Simulation summary

| compound | space group | case | functional | remark | result | experiment |
|---|---|---|---|---|---|---|
| Cd2ZnTe3 | I-4m2 | - | revPBE+D3(BJ) | doubtful: it includes the strain energy of another functional's geometry | formation energy from the elements -0.20 eV per atom | - |
| orthorhombic PbCdSe2(100) slab | Pmn2_1, #31 | film thickness 4.0 Å | HSE06@PBE | - | calculated E_g 1.57 eV | - |
| rhombohedral K4ZnP2 | R-3m, #166 | - | PBE | - | lattice parameter a 5.674 angstrom; cell length c 26.30 angstrom; crystal density 1.927 g/cm³; mean NN distance 2.850 angstrom; nearest-neighbor distance averaged over P atoms 2.222 angstrom | a = 5.664, c = 26.101 Å (diffraction) |
| fcc palladium | - | substitutional Cu, 12.5% Cu substitution | r2SCAN | - | lattice parameter a 3.879 angstrom; avg. dopant–NN distance (12 neighbors) 2.743 angstrom; lattice volume change on a per-atom basis -2.637 % | - |
| TiVSi4 | Amm2 | - | PET-OMAD-S (machine-learned potential) | - | frequency of the lowest Γ-point optical mode (negative values denote imaginary frequencies) 178.6 cm^-1 | - |
| rhombohedral GaInO3 | R32, #155 | Mg-on-In substitution, substituted fraction x = 1/8 | r2SCAN | - | cell spin magnetic moment 1 Bohr magnetons; largest atomic spin magnetic moment 0.065 Bohr magnetons | - |
| tetragonal hafnia(100) slab | P4_2/nmc, #137 | film thickness 7.1 Å | HSE06@PBE | - | E_vac − E_CBM 1.48 eV | HfO2 (phase not stated): electron affinity 2.5 eV |
| wurtzite InN | P63mc | (10-10) surface, 6.1 Å film | LDA | - | IP 5.51 eV | - |
| tetragonal lanthanum copper oxyselenide(100) slab | P4/nmm, #129 | film thickness 8.0 Å | PBEsol | - | mean NN distance 2.322 angstrom; geometric slab thickness excluding atomic radii 6.171 angstrom; shortest interatomic distance 2.245 angstrom | - |
| monoclinic ZrPt2Se3Te3 | Cm, #8 | nanosheet, 2-layer stack | r²SCAN+D3(BJ) | doubtful | E_vac − E_CBM 4.44 eV | - |
| Na4Ag4SeSTe2 | I4mm | Mn substituting for Ag, 1 in 8 | LDA | doubtful: the moment doesn't fit the electron count, so bands are partly filled on this k-mesh | cell spin magnetic moment 4.707 Bohr magnetons; largest atomic spin magnetic moment 3.950 Bohr magnetons | - |
| monoclinic Ti2GeSi3 | P2, #3 | As-on-Ge substitution (site 1 of 2), substituted fraction x = 1/6 | MACE-MPA-0 (machine-learned potential) | - | substitution energy -0.14 eV | - |
| tetragonal Cs2AgBiI4Br2 | I4/mmm, #139 | - | PBEsol | - | formation energy from the elements -1.11 eV per atom | - |
| marcasite-type iron diselenide(100) slab | Pnnm, #58 | film thickness 7.1 Å | PBEsol | doubtful | specific surface energy 1.77 J/m2 | - |
| hexagonal silicon carbide | P6_3mc, #186 | neutral Si on the C site (site 1 of 2), +3.6% biaxial strain in the (0001) plane, 32-atom supercell | PBE | - | mean outward relaxation of the nearest neighbours around the defect 0.217 angstrom; displacement d_max of the most displaced host atom 0.267 angstrom | - |
| rutile TiO2 | P42/mnm | - | PBE0+D3(BJ)-ATM | - | calculated E_g 4.14 eV | band gap 3.02 eV (rutile) |
| hexagonal bismuth telluride iodide | P6_3mc, #186 | nanosheet, 2-layer stack | PBE+D3(BJ) | - | average electron effective mass 0.31 mₑ | - |
| PtSeTe | P3m1 | neutral Pt-on-Se antisite, 27-atom cell | PBEsol | - | near-Fermi-level density of states (DOS, window half-width ≈ 0.4 eV) 0.305 states/eV per atom | - |
| In3GaAlP5 | Imm2 | - | SevenNet-0 (machine-learned potential) | - | arithmetic mean of the Voigt and Reuss shear moduli 28.76 GPa; isotropic Young's modulus in the Voigt–Reuss–Hill (VRH) scheme 75.13 GPa; Poisson's ratio (Voigt–Reuss–Hill average) 0.306; empirically estimated Vickers hardness 4.343 GPa; speed of sound (longitudinal, polycrystalline) 4.999 km/s; polycrystalline shear wave velocity 2.642 km/s | - |
| triclinic Te5Se7 | P1, #1 | neutral missing Se atom (site 5 of 7), 36 atoms/cell | PBEsol | - | mean outward relaxation of the nearest neighbours around the defect -0.192 angstrom; displacement d_max of the most displaced host atom 0.449 angstrom | - |
| orthorhombic tungsten telluride | Pmn2_1, #31 | nanosheet, 2-layer stack | PBE+D3(BJ) | - | mean NN distance 2.742 angstrom; separation of the outermost nuclei along the surface normal 10.99 angstrom; avg. interlayer spacing 6.822 angstrom | - |
| Li4H3O3Cl | P21/m | - | PBE | - | formation energy from the elements -1.64 eV per atom | - |
| L12 PtAu3 | Pm-3m | neutral Au-on-Pt antisite, 32-atom cell | PBEsol | doubtful | near-Fermi-level density of states (DOS, window half-width ≈ 0.4 eV) 0.388 states/eV per atom | - |
| monoclinic arsenic(III) sulfide | C2/m, #12 | Si-on-As substitution (6-fold site), substituted fraction x = 1/12 | PBE+D3(BJ) | - | lattice parameter a 12.80 angstrom; cell parameter along the b axis 3.583 angstrom; cell length c 8.887 angstrom; avg. dopant–NN distance (6 neighbors) 2.337 angstrom; lattice volume change on a per-atom basis -0.941 % | - |
| C14 HfAl2(10-10) slab | P6_3/mmc, #194 | film thickness 4.5 Å | LDA | - | vacuum work function 4.12 eV | - |
| monoclinic Si3CGe2 | Cm, #8 | P-on-C substitution (site 1 of 2), substituted fraction x = 1/6 | PBEsol | - | lattice parameter a 12.13 angstrom; cell parameter along the b axis 3.714 angstrom; cell length c 10.31 angstrom; avg. dopant–NN distance (4 neighbors) 2.373 angstrom; lattice volume change on a per-atom basis 3.265 % | - |
| trigonal InGaNAs(11-20) slab | P3m1, #156 | film thickness 7.6 Å | r2SCAN | - | E_vac − E_CBM 4.55 eV | - |
| Na12Au2CuAgO8 | Amm2 | - | r2SCAN | - | average electron effective mass 1.27 mₑ | - |
| Ba2AlSb | Amm2 | (010) surface, 10.5 Å film | PBE+D3(BJ) | - | vacuum work function 2.78 eV | - |
| 2H β-gallium(II) selenide | - | nanosheet, 3-layer stack | r²SCAN+D3(BJ) | - | cleaving energy 0.26 J/m2 | - |
| HfZr4O10 | I4/m | V substituting for Hf, 1 in 4 | PBE | - | lattice parameter a 8.060 angstrom; cell length c 5.099 angstrom; avg. dopant–NN distance (8 neighbors) 2.135 angstrom; lattice volume change on a per-atom basis -0.816 % | - |
| rhombohedral SnSb2Te4 | R-3m, #166 | nanosheet, 1L nanosheet | HSEsol | - | IP 5.14 eV | - |